Computed values

Within PBE, BaCaNI [No. 25] is found to have a ΔEf of -1.21 eV/atom.
Within PBEsol, Fe5Co4Pd [P4/m] is found to have a total magnetic moment per atom of 2.11 Bohr magnetons per atom.
Ta2I [No. 12] was studied in r2SCAN+SOC, where its calculated Eg equals 0.00 eV.
A nanosheet of TaAsCl (uniaxially strained by +1.6% along a shortest lattice vector) was studied in PBE (remark: doubtful: the cells may differ in a second way, such as a distortion that only some of them made, so their differences needn't come from the stated change), where its lowest zone-centre optic mode frequency (negative when imaginary) equals 87.64 cm-1.
TiO2(B) [C2/m] (-1.5% biaxial strain in the (001) plane) was studied in LDA (remark: doubtful), where its hole effective mass (harmonic mean over directions) equals 3.702 m_e. In experiments on unstrained TiO2 (anatase, I41/amd), the hole mass is 0.8 m_e.
Mn3Co2Ni [No. 123] (ε_biax = +1.6% in the (001) plane) was studied in LDA (VWN), where its density of states within about 0.2 eV of the Fermi energy equals 0.899 states/eV per atom, its near-EF spin polarization equals 56.86 % and its largest local magnetic moment (spin contribution) equals 3.142 Bohr magnetons.
Within PBE, TaMo5N6 [C2/m] (at 2 GPa) is found to have a density of states within about 0.4 eV of the Fermi energy of 0.445 states/eV per atom.
Within SevenNet-0 (machine-learned potential), Zn2HfSiO6 [No. 14] is found to have an incompressibility of 220 GPa.
Within PET-OMat-S (machine-learned potential), NbW [No. 65] is found to have a lowest zone-centre optic mode frequency (negative when imaginary) of 152.5 cm-1.
Within PET-OMat-S (machine-learned potential), Al2NP [No. 156] is found to have a lowest zone-centre optic mode frequency (negative when imaginary) of 149.1 cm-1.
Within PBE, TaVSe5 [No. 6] (with the lattice vectors of TaNbSe5) is found to have a density of states within about 0.2 eV of the Fermi energy of 0.479 states/eV per atom, a near-EF spin polarization of 52.77 % and a largest local magnetic moment (spin contribution) of 1.740 Bohr magnetons.
Within PBE, Hf5Ge3 [P63/mcm] is found to have a ΔEf of -0.67 eV/atom.
PbGeSSe [No. 160] was studied in PBEsol, where its isotropic shear modulus μ (Hill approximation) equals 23.65 GPa, its Hill-averaged Young's modulus equals 61.37 GPa, its elastic modulus C11 equals 96.57 GPa, its elastic modulus C12 equals 28.80 GPa and its elastic modulus C13 equals 34.93 GPa.
NiAg [No. 221] was studied in SevenNet-0 (machine-learned potential) (remark: without LO-TO splitting), where its highest Γ-point phonon frequency equals 198 cm-1.
MgCa2TeO6 [No. 225] was studied in PBE, where its calculated lowest direct bandgap equals 2.585 eV.
Within PBEsol, InGaO3 [No. 161] is found to have a hole effective mass (harmonic mean over directions) of 1.507 m_e.
Within r2SCAN+rVV10, Pb2SnS2Se [No. 107] (uniaxial strain ε = +1.5% along [100]) (remark: doubtful: the gap is so narrow that the bands may be crossed or inverted) is found to have a calculated lowest direct bandgap of 0.129 eV.
Within r2SCAN, LiBF4 [Cmcm] is found to have an atomic volume of 10.3 Å^3/atom. In experiments on LiBF4 (P3121), the volume is 12.67 Å³/atom (200 K, diffraction).
Rb6ClBr5 [No. 12] (ε_biax = -0.5% in the (100) plane) was studied in LDA, where its calculated lowest direct bandgap equals 3.942 eV.
hcp Tc was studied in PBEsol, where its product of resistivity and electron mean free path in the ab plane equals 5.502 10⁻¹⁶ Ω m² and its out-of-plane (c-axis) ρλ product equals 3.796 10⁻¹⁶ Ω m².
Within PBE, NbHfSiGe [Pmmm] (on the lattice of NbTiSiGe) is found to have a calculated Eg of 0.00 eV.
Within r2SCAN, ZrCuSi2 [P4/nmm] (remark: doubtful: it includes the strain energy of another functional's geometry) is found to have a ΔEf of -0.53 eV/atom.
HfTiZr2O8 [Immm] (on the lattice of HfTiGe2O8) was studied in PBE, where its hole effective mass (harmonic mean over directions) equals 1.978 m_e.
Within HSE06, CdI2-type PtO2 is found to have a calculated Eg of 2.89 eV. Experimentally, PtO2 (P-3m1) has a band gap of 1.3 eV (film, optical).
Within vdW-DF-cx, a nanosheet of SnPt2S2Te3Se (uniaxial Δa/a0 = +2.4% at fixed transverse dimensions, with a the shortest lattice vector) (remark: doubtful) is found to have a VBM depth below vacuum of 5.44 eV.
VO2 [P42/mnm] (on the lattice of SnO2) was studied in PBE (remark: without LO-TO splitting), where its highest Γ-point phonon frequency equals 426 cm-1. In experiments on unstrained VO2 (low-temperature phase, P21/c), the highest zone-centre phonon is 710 cm⁻¹ (infrared-active, E perpendicular to a_m, infrared spectroscopy).
Within EAM (force field), Fe7Ni [Im-3m] (+3% uniaxial strain along [110]) is found to have an elastic strain energy of 6.472 meV atom⁻¹ and an applied uniaxial stress (σ > 0 for tension) of 5.983 GPa.
LuYO3 [No. 156] was studied in mBJ, where its me* equals 1.06 m_e.
LiCaAlP2 [No. 47] (ε_biax = -2.25% in the (001) plane) was studied in LDA, where its atomic volume equals 22.6 Å^3/atom.
InTe [No. 194] (uniaxial strain ε = +1.6% along [11-20]) was studied in HSE06@PBE, where its calculated Eg equals 0.60 eV. Experiment gives InTe (P63/mmc) a band gap of 2.1 eV (film, 1 layer, scanning tunnelling spectroscopy).
BN [F-43m] (at 6 GPa) was studied in PBE (remark: without LO-TO splitting), where its highest Γ-point phonon frequency equals 1048 cm-1. Experimentally, BN (zinc blende (cubic), F-43m) at ambient pressure has a highest zone-centre phonon of 1056 cm⁻¹ (Raman scattering).
ZrAs [No. 194] (initial structure: wurtzite) was studied in PBE, where its ΔEf equals -0.85 eV/atom.